At the AM05+SOC level, CSi₅ [P3m1, trigonal] shows a N(E) within ~0.2 eV of E_F of 0.108 states/eV per atom. According to DFT (PBEsol), Fe2InO4 [R-3m] has an a of 3.368 Å, a c-axis length of 25.29 Å, a calculated density of 5.826 g/cm3, a mean NN distance of 1.998 Å, a shortest center-to-vertex distance in the Fe coordination polyhedron of 1.953 Å and a longest Fe bond length in the first coordination shell of 2.187 Å. In experiments on it, a = 3.33 Å ((1,1)-type). According to PBE+D3(BJ), barium oxide (BaO) [P4/nmm, tetragonal] has a mean atomic volume of 20.4 Å³ per atom. According to DFT (PBE), Fe₃PtNi₂ [C2/m, monoclinic] (+3% equibiaxial strain in (001), other strain components zero) has a magnetic moment per atom of 1.66 μB per atom. According to DFT (PBE), Cr₄NbN₅ [Immm, orthorhombic] (lattice parameters set to Ti₄NbN₅ values) has a N(E) within ~0.2 eV of E_F of 0.424 states/eV per atom, a spin polarization near the Fermi level of 27.83 % and a maximum site-projected spin moment of 2.476 μ_B. At the GFN1-xTB (tight binding) level, GaAl5P6 [Cm] (-2.4% uniaxial strain along [010]) shows a mean atomic volume of 21.3 Å³ per atom. At the r2SCAN+D4 level, Bi2O2Te [R-3m] shows a N(E) within ~0.2 eV of E_F of 0.138 states/eV per atom. At the DFT (PBE) level, GaAl₄P₅ [Imm2, orthorhombic] (ε_[010] = +1%, uniaxial) shows a mean atomic volume of 21.0 Å³ per atom. At the r2SCAN meta-GGA level, rock-salt lanthanum monoselenide [Fm-3m, cubic] shows a K_0 of 74 GPa. Experiment gives it a bulk modulus of 74 GPa (powder, synchrotron X-ray diffraction in a diamond anvil cell). At the DFT-LDA level, Cu₃Zn₂Al₅ [Cm, monoclinic] (ε_[001] = -2.4%, uniaxial) shows a mean atomic volume of 13.9 Å³ per atom. At the DFT (PBEsol) level, GeSi₅C₅Sn [R3, rhombohedral] (+1% (0001) biaxial strain) shows a calculated band gap of 1.51 eV. At the DFT-LDA level, lithium gallate (LiGaO₂) [I4₁/amd, tetragonal] shows a hole effective mass (harmonic mean over directions) of 1.345 mₑ. According to GW (G₀W₀@PBE), lithium calcium germanate (Li₂CaGeO₄) [I-42m, tetragonal] (-0.5% (001) biaxial strain) has a calculated band gap of 6.74 eV. At the HSE06@PBE level, alpha-lithium aluminate (external pressure of 3 GPa) shows a calculated band gap of 8.23 eV. According to PBE+D3(BJ), Hg₂AsCl [P3m1, trigonal] has a N(E) within ~0.2 eV of E_F of 0.172 states/eV per atom. At the TPSS level, TiWRh₂ [P4/mmm, tetragonal] (+1.6% (001) biaxial strain) shows a N(E) within ~0.2 eV of E_F of 0.890 states/eV per atom and a mean Fermi velocity ⟨v_F⟩ of 3.651 10⁵ m/s. According to r2SCAN meta-GGA, CdHgZnTe₃ [Cc, monoclinic] (remark: doubtful: it includes the strain energy of another functional's geometry) has an E_form of -0.43 eV/atom. At the DFT (PBE) level, B-type La2O3 [C2/m] shows a mean atomic volume of 16.9 Å³ per atom. As measured, La2O3 (Ia-3) has a volume of 18.62 Å³/atom (diffraction). At the DFT (PBEsol) level, Ag₃Cu₄Al₅ [Cmm2, orthorhombic] (external pressure of 5 GPa) (remark: doubtful) shows a N(E) within ~0.4 eV of E_F of 0.277 states/eV per atom. According to PET-OMAD-S (machine-learned potential), zinc indium sulfide (ZnIn₂S₄) [I-4, tetragonal] has a second-order elastic constant C44 of 26.44 GPa, a Voigt-Reuss-Hill Poisson ratio ν_VRH of 0.279, a polycrystalline longitudinal sound velocity of 3.739 km s⁻¹, a transverse elastic wave velocity in the polycrystal of 2.071 km s⁻¹ and a θ_D from the mean sound velocity of 240.1 K. According to DFT (PBEsol), SnNbGe2 [P-4m2] has a calculated density of 5.508 g/cm3, a mean NN distance of 2.558 Å, an a of 4.198 Å, a c-axis length of 6.104 Å and a Nb-site bond length averaged over the 4 nearest neighbours of 2.519 Å. According to SevenNet-l3i5 (machine-learned potential), In₃Al [I4/mmm, tetragonal] (remark: doubtful: it relaxed to a cell whose proportions differ from the given one's by over 8%) has an E_form of 0.11 eV/atom. At the DFT (PBE) level, a free-standing 2D crystal of WMoS₄ (in-plane strain: -0.75%, biaxial) shows a hole effective mass (harmonic mean over directions) of 0.516 mₑ, a strain energy of 1.773 meV atom⁻¹ and an avg. in-plane σ_2D (tension > 0) of -1.307 N/m. According to LAK, TaZrN₂ [P-6, hexagonal] (remark: doubtful: it includes the strain energy of another functional's geometry) has an E_form of -1.40 eV/atom.